compound; space group; case; method; remark; result; experimental value
zinc-blende aluminum arsenide; -; -; DFT-PBEsol; -; B_0 72 GPa; bulk modulus = 74 GPa (X-ray diffraction in a diamond anvil cell)
tetragonal AgAlCu; I4mm; -; MACE-MPA-0 (machine-learned potential); -; "Hill-averaged shear modulus G_H 22.49 GPa; polycrystalline Young's modulus (Hill) 62.69 GPa; stiffness matrix element C11 99.11 GPa; stiffness matrix element C12 96.22 GPa; stiffness matrix element C13 94.19 GPa; stiffness matrix element C33 128.7 GPa"; -
tungsten disulphide; -; 2D slab, bilayer, one layer rotated by 180°, S directly above W; r²SCAN+rVV10; -; calculated band gap 1.56 eV; -
tetragonal ordered RuCoZnSi0.5Ge0.5; P-4m2; (1,1) superlattice; DFT-PBEsol; -; volume 12.0 Å3/atom; -
TaGa3; I4/mmm; -; PET-OMat-S (machine-learned potential); -; formation energy -0.16 eV/atom; -
molybdenum disulphide; -; 2D slab, two monolayers stacked with a 180° twist, sulfur over hollow sites; DFT (LDA); -; electron affinity (EA) 4.22 eV; -
tetragonal GeSiW; I4mm; -; DFT-PBEsol; -; "calculated density 11.14 g cm⁻³; mean distance to the closest neighbouring atom 2.627 Å; cell length a 3.256 Å; length of lattice vector c 8.006 Å; W–neighbour distance averaged over the 10 closest atoms 2.658 Å"; -
tetragonal ordered InP0.5As0.5; P-4m2; -; GFN1-xTB (tight binding); -; B_0 60 GPa; -
ordered In0.5Ga0.5Se; -; 2D slab; PBE0@PBE; doubtful; IP 6.87 eV; -
ZrTiCl8; P2; 1 + 1 superlattice; MACE-MPA-0+D3(BJ) (machine-learned potential); -; volume 27.1 Å3/atom; -
trigonal ordered CdSe0.5Te0.5; P3m1; -; PET-OMat-S (machine-learned potential); -; formation energy -0.53 eV/atom; -
La2AlGaO6; P4/mmm; 2 + 2 superlattice; DFT-PBEsol; -; volume 11.1 Å3/atom; -
monoclinic CoGeNiSi; Pm; (1,1) superlattice; DFT-PBE; -; volume 12.7 Å3/atom; -
orthorhombic titanium orthosilicate; Cmmm; -; DFT-r2SCAN; -; hole eff. mass (directional harmonic avg.) 1.839 m_0; -
orthorhombic ordered ScTa0.5Nb0.5O4; Cmmm; (1,1) superlattice; RPBE; doubtful: it includes the strain energy of another functional's geometry; formation energy -2.93 eV/atom; -
BaSrCl4; P4/mmm; 1 + 1 superlattice; DFT (LDA); -; average electron effective mass 0.37 m_0; -
In6AsPSb4; P3m1; 1 + 1 superlattice; DFT-PBEsol; -; "calculated density 5.546 g cm⁻³; mean distance to the closest neighbouring atom 2.705 Å; cell length a 4.488 Å; length of lattice vector c 22.00 Å; As–neighbour distance averaged over the 4 closest atoms 2.688 Å; P–neighbour distance averaged over the 4 closest atoms 2.647 Å"; -
rhodochrosite (manganese(II) carbonate); -; -; DFT-PBEsol; not the ground state; magnetic moment per atom 1.00 Bohr magnetons per atom; -
wurtzite cadmium telluride; -; -; DFT-PBE; -; hole eff. mass (directional harmonic avg.) 0.164 m_0; CdTe (zincblende, F-43m): hole mass = 0.66 m_e (77 K)
orthorhombic AuPt; Cmme; (4,4) superlattice; DFT-PBE; -; near-Fermi-level density of states (DOS, window half-width ≈ 0.4 eV) 0.752 states/eV per atom; -
cubic AlLaO3; Pm-3m; -; r²SCAN0+D4; -; calculated band gap 5.97 eV; AlLaO3 (R-3c): band gap = 5.6 eV (single crystal, optical measurement)
orthorhombic BaO6PbTi2; Pmc21; (2,2) superlattice; DFT-PBEsol; -; hole eff. mass (directional harmonic avg.) 0.876 m_0; -
hexagonal GaTi2; P63/mmc; -; DFT-PBEsol; -; "calculated density 5.880 g cm⁻³; mean distance to the closest neighbouring atom 2.621 Å; cell length a 4.474 Å; length of lattice vector c 5.390 Å; Ga–neighbour distance averaged over the 11 closest atoms 2.784 Å"; a = 4.51 Å (NiAs type)
tetragonal CsRbSe; P4/nmm; (3,3) superlattice; DFT-PBEsol; -; volume 44.8 Å3/atom; -